crystal  space group  case  measured  method  remark  result
In₂GaAlP₄  R3m  -  Al0.25Ga0.25In0.5P (alloy, F-43m): band gap 2.25 eV (disordered alloy, at direct-indirect crossover composition)  B1WC  -  theoretical band gap 1.8 eV
HfZrSe₂Te₂  P3m1  -  -  DFT-HSE06  doubtful  theoretical direct gap Eg,dir 0.949 eV
Mg₂AgInSe₄  I-42m  -1.5% (100) biaxial strain  -  EV93  -  orientationally averaged electronic relative permittivity εr,∞ 5.499; long-wavelength refractive index n∞ averaged over polarisation directions 2.345
HfMoSi  P-62m  at the lattice parameters of TaMoSi  -  DFT-r2SCAN  -  300 K lattice-scattering resistivity in the basal plane 130.4 μΩ-cm; c-axis ρe-ph at 300 K 42.17 μΩ-cm; λ 0.716; conduction-electron mean free path at 300 K 2.070 nm
HfTaPt₁₀  C2/m  (001) biaxial strain, ε∥ = -3%, ε⊥ = 0  -  DFT-r2SCAN  -  softest optical mode frequency at q = 0 (negative if unstable) 81.34 cm-1
SrCaN₂H  P-1  -  -  r2SCAN+SOC  -  theoretical band gap 0.0 eV
Si5C  P-6m2  -  -  HSEsol  -  theoretical band gap 0.0 eV
LiTl2GaF6  P-3m1  -  -  DFT-r2SCAN  -  mean atomic volume 15 Å³ per atom
KNbSe₃  R-3  -  -  mTASK  doubtful  hole effective mass (harmonic mean over directions) 0.662 m₀
Rb₃GaF₆  P-1  -  -  WC  doubtful: it includes the strain energy of another functional's geometry  E_form -2.9 eV/atom
Hf2ZrGeO8  I-4  -  -  DFT-r2SCAN  without LO-TO splitting  highest optical phonon frequency at Γ 769 cm-1
CaSn2  P-3m1  -  -  SG4  without LO-TO splitting  highest optical phonon frequency at Γ 162 cm-1
coesite (SiO₂)  -  (100) biaxial strain, ε∥ = +2.4%, ε⊥ = 0  unstrained SiO2 (P42/mnm): optical gap 8.75 eV (single crystal, 290 K, optical absorption threshold)  DFT-HSE06  -  theoretical direct gap Eg,dir 7.462 eV
Zr₄TiVN₆  P3m1  -  -  r2SCAN-L  doubtful: it includes the strain energy of another functional's geometry  E_form -1.7 eV/atom
In5Ga3Sb8  R3m  -  -  DFT-PBEsol  -  mean atomic volume 32 Å³ per atom
Mg₃Zn₂S₅  I-4m2  -  -  DFT-PBEsol  doubtful: two programs disagree under PBEsol  softest optical mode frequency at q = 0 (negative if unstable) 53.26 cm-1; optical birefringence (extraordinary minus ordinary) -0.036
YGa  Cmcm  -  volume 23.79 Å³/atom (diffraction)  DFT-PBEsol  -  mean atomic volume 23 Å³ per atom
Li₃TaSe₂Te₂  Cmm2  under uniaxial strain of +1.5% in the [010] direction  -  DD-r2SCANH  -  theoretical direct gap Eg,dir 4.098 eV
NaIrSe₂  R-3m  -  -  HLE17  -  hole effective mass (harmonic mean over directions) 1.244 m₀
NaGeP  P3m1  -  -  DFT (LDA)  -  CBM effective mass 0.24 m₀
YSc2Ga3N6  P-3m1  on the lattice of YSc2Al3N6  -  RS-DDH  -  theoretical band gap 1.1 eV
NaCl-type SrSe  -  -  -  DFT-r2SCAN  -  polycrystalline Poisson's ratio ν (Hill average) 0.227; polycrystalline longitudinal sound velocity 4.351 km s⁻¹; vt (polycrystal) 2.585 km s⁻¹; θD from the mean sound velocity 271.5 K
Rb₂ClBr  P4/mmm  -  -  DFT-PBEsol  without LO-TO splitting  highest optical phonon frequency at Γ 105 cm-1
Li₄SrSb₂  R-3m  -  -  DFT (LDA)  -  mean atomic volume 22 Å³ per atom
La₂Zn₂GeIn  Amm2  -  -  TM  -  density of states within about 0.4 eV of the Fermi energy 0.631 states/eV per atom
In₄GaAs₂Bi₃  R3m  -  -  DFT-r2SCAN  metallic, and in good metals electrons carry most of the heat; the lattice part leaves out scattering by electrons, so may be too high  softest optical mode frequency at q = 0 (negative if unstable) 20.30 cm-1; lattice contribution to the thermal conductivity normal to the c axis at 300 K 3.820 W m-1 K-1
BeMgZn2Te4  P-42m  -  -  PBEsol+U+D3(BJ)-ATM  -  polycrystalline longitudinal sound velocity 3.928 km s⁻¹; vt (polycrystal) 2.027 km s⁻¹; θD from the mean sound velocity 225.7 K
FrScO₂  P6₃/mmc  -  -  r2SCAN+D3(BJ)-ATM  -  mean atomic volume 17 Å³ per atom
Ti₂Rh₂SbAs  P-4m2  -  -  DFT-HSE06  -  softest optical mode frequency at q = 0 (negative if unstable) 120.5 cm-1
NaBi₂TaO₆  R3  -3% (10-10) biaxial strain  -  DFT-r2SCAN  -  mean atomic volume 14 Å³ per atom
CsNaCdTe2  I-4m2  -  -  DFT (LDA)  without LO-TO splitting  highest optical phonon frequency at Γ 218 cm-1
YGa₂Si₂  P-3m1  -  -  PET-OMat-S (machine-learned potential)  -  shear modulus (VRH average) 39.87 GPa; Young's modulus E in the Hill approximation 98.35 GPa; elastic modulus C11 115.8 GPa; elastic modulus C12 44.21 GPa; elastic modulus C13 39.85 GPa; elastic modulus C33 82.49 GPa